Simulation summary

1. SrCuIn2Sn in I4mm: r2SCAN E_form -0.42 eV atom⁻¹
2. hexagonal VFeSb in P63/mmc: PBEsol E_form 0.02 eV atom⁻¹
3. La2Zn2AsP in C2/m: PBEsol E_form -0.90 eV atom⁻¹
4. tetragonal Pt2CoAl in P4/mmm: r2SCAN E_form -0.62 eV atom⁻¹
5. tetragonal ZnYSn2 in P4/mmm: r2SCAN E_form -0.42 eV atom⁻¹
6. hexagonal BaNi in P63/mmc: PBEsol E_form 0.03 eV atom⁻¹
7. hexagonal RbBaSb in P63/mmc: LAK E_form -0.90 eV atom⁻¹
8. hexagonal TiB2: PBEsol E_form -1.13 eV atom⁻¹; vs expt.: formation enthalpy = -328 kJ/mol (298 K, calorimetry)
9. trigonal Na2TiF6 in P-31m: SCAN E_form -3.44 eV atom⁻¹
10. trigonal B3N2As in P3m1: HSE06 (remark: doubtful: it includes the strain energy of another functional's geometry) E_form -0.18 eV atom⁻¹
11. rhombohedral InGa2BP4 in R3m: PBEsol E_form -0.12 eV atom⁻¹
12. tetragonal Na2HgSnSe4 in I-4: N12 (remark: doubtful: it includes the strain energy of another functional's geometry) E_form -0.58 eV atom⁻¹
13. orthorhombic Hf2TiSi6 in C222: PBEsol E_form -0.60 eV atom⁻¹
14. tetragonal BaPdInSi2 in I4mm: rev-vdW-DF2 E_form -0.46 eV atom⁻¹
15. rhombohedral Sn3H12GaN in R3m: PBEsol+D3(BJ) (remark: doubtful: it includes the strain energy of another functional's geometry) E_form 0.16 eV atom⁻¹
16. tetragonal Mg2ScAl in P4/mmm: RPA@r²SCAN E_form -0.20 eV atom⁻¹
17. Hg4S3Te in Pmn21: PBEsol E_form -0.17 eV atom⁻¹
18. orthorhombic Fr2Rb6Te3Se in Fmm2: PET-MAD-S 1.6 (machine-learned potential) E_form -1.20 eV atom⁻¹
19. triclinic RbScC2S4O2 in P-1: LDA (remark: doubtful: it includes the strain energy of another functional's geometry) E_form -1.13 eV atom⁻¹
20. orthorhombic Ti6Mn3TlSn2 in Cmmm: r2SCAN E_form -0.10 eV atom⁻¹
21. hexagonal BaNi3Ag2 in P6/mmm: LDA (remark: doubtful: it includes the strain energy of another functional's geometry) E_form 0.14 eV atom⁻¹
22. hexagonal HfPd2 in P6/mmm: PET-OMat-S (machine-learned potential) E_form -0.56 eV atom⁻¹
23. TiNbCo2NiAl in C2/m: PBEsol E_form -0.35 eV atom⁻¹
24. rhombohedral PdPbF6 in R-3m: PBEsol E_form -1.73 eV atom⁻¹
25. SrMn2Bi2 in P-3m1: HSE06 (remark: not the ground state) E_form -0.49 eV atom⁻¹
26. AlGa3TiO8 in Cm: PBEsol E_form -2.42 eV atom⁻¹
27. tetragonal Zr2Co in I4/mcm: SCAN+rVV10 E_form -0.25 eV atom⁻¹; vs expt.: formation enthalpy = -79.19 kJ/mol (298 K, direct synthesis calorimetry)
28. rhombohedral ZrNb5N6 in R32: HSE06 (remark: doubtful: it includes the strain energy of another functional's geometry) E_form -1.28 eV atom⁻¹
29. triclinic Pb2AuI7 in P-1: LDA (remark: doubtful: it includes the strain energy of another functional's geometry) E_form -0.70 eV atom⁻¹
30. trigonal Th2N2Se in P-3m1: SevenNet-0 (machine-learned potential) E_form -1.97 eV atom⁻¹
31. triclinic BaSrB2Se5 in P1: r²SCAN+D4 (remark: doubtful: it includes the strain energy of another functional's geometry) E_form -1.10 eV atom⁻¹
32. hexagonal HfSi in P63/mmc: r2SCAN E_form -0.21 eV atom⁻¹; vs expt.: HfSi (Pnma): formation enthalpy = -34 kcal/mol, or -0.737 eV/atom (298 K, listed as formation energy)